Simulation summary

MoCrC in P3m1; PBEsol; mean density of states in a window of roughly ±0.2 eV centred on EF: 0.638 states/eV per atom; mean Fermi speed: 4.357 10⁵ m/s; isotropic shear modulus μ (Hill approximation): 151.7 GPa; E_VRH: 385.1 GPa; c11: 510.1 GPa; c12: 135.4 GPa
Pd₅Ag in Cmmm, (010) facet, t_film = 5.9 Å; rev-vdW-DF2 (remark: doubtful); mean density of states in a window of roughly ±0.2 eV centred on EF: 1.567 states/eV per atom
Ti₂NiAu in P4mm, (110) facet, t_film = 8.9 Å; PBEsol; mean density of states in a window of roughly ±0.2 eV centred on EF: 0.796 states/eV per atom
Mg₄In₅Ga, (001)-oriented slab, thickness: approx. 14 Å, indexing: ordered cell, substitution: Pb for outermost In; BEEF-vdW; mean density of states in a window of roughly ±0.2 eV centred on EF: 0.453 states/eV per atom
Hf₂Rh₆C in Fm3̄m; PBEsol; mean density of states in a window of roughly ±0.2 eV centred on EF: 0.653 states/eV per atom; isotropic shear modulus μ (Hill approximation): 117.4 GPa; E_VRH: 305.6 GPa; c11: 383.5 GPa; c12: 193.1 GPa; c44: 135.1 GPa
Ni₇Cu₂ in P3̄1m; HSE06; mean density of states in a window of roughly ±0.2 eV centred on EF: 0.334 states/eV per atom; spin polarization near EF: -35.32 %; maximum local spin moment: 0.863 Bohr magnetons
HfAuIn in I4/mmm, (110) surface, 7.2 Å film; r²SCAN; mean density of states in a window of roughly ±0.2 eV centred on EF: 0.488 states/eV per atom
Sc₄TiN₅ in I4/mmm; HSE06; mean density of states in a window of roughly ±0.2 eV centred on EF: 0.122 states/eV per atom
Ti2PdN in R-3m, (11-20) surface, 5.9 Å film; r2SCAN+D3(BJ); mean density of states in a window of roughly ±0.2 eV centred on EF: 0.755 states/eV per atom
Ni₃P, (001)-oriented slab, t ≈ 10 Å, outermost Ni atoms replaced with Pt; PBEsol; mean density of states in a window of roughly ±0.2 eV centred on EF: 0.494 states/eV per atom
Pd₅Zn₄Al in P4/mmm, (110) facet, t_film = 6.6 Å; PBEsol; mean density of states in a window of roughly ±0.2 eV centred on EF: 0.299 states/eV per atom
Co in P6/mmm; LDA; mean density of states in a window of roughly ±0.2 eV centred on EF: 0.822 states/eV per atom; mean Fermi speed: 3.191 10⁵ m/s; spin polarization near EF: -39.95 %; maximum local spin moment: 1.615 Bohr magnetons; spin-orbit-induced magnetic anisotropy energy (positive for an easy axis): -0.166 meV atom⁻¹; magneto-crystalline anisotropy energy (MAE) per volume (positive values favour an easy axis): -2.611 MJ/m³; vs observed: Co (P63/mmc): ordered moment 1.71 μB (powder, for Co); Co (hcp, P63/mmc): magnetic anisotropy constant 0.4 MJ/m³ (bulk)
HfVS₂Se₂ in Pm, ultrathin sheet, layer count 2; r2SCAN+D3(BJ); mean density of states in a window of roughly ±0.2 eV centred on EF: 0.275 states/eV per atom; spin polarization near EF: 67.97 %; maximum local spin moment: 1.344 Bohr magnetons
W₆Mo in I4/mmm, (100) facet, t_film = 4.7 Å; HSE06 (remark: doubtful: the cells may differ in a second way, such as a distortion that only some of them made, so their differences needn't come from the stated change); mean density of states in a window of roughly ±0.2 eV centred on EF: 0.895 states/eV per atom
SrNi₂Ga₂, (101)-oriented slab, thickness: approx. 12 Å, indexing: ordered cell, substitution: Al for outermost Ga; HISS+SOC; mean density of states in a window of roughly ±0.2 eV centred on EF: 0.383 states/eV per atom
Ru in R3̄m, (0001) facet, t_film = 10.7 Å; PBEsol; mean density of states in a window of roughly ±0.2 eV centred on EF: 1.058 states/eV per atom